Calculated properties

formula, symmetry, case, functional, remark, top optical phonon [cm⁻¹], measured
rhombohedral AgGaSe2 (AGSe), R-3m, in the unit cell of AgInSe2, DFT-HSE06, without LO-TO splitting, 192, unstrained AgGaSe2 (I-42d): highest zone-centre phonon = 252.1 cm⁻¹ (polarised infrared spectroscopy)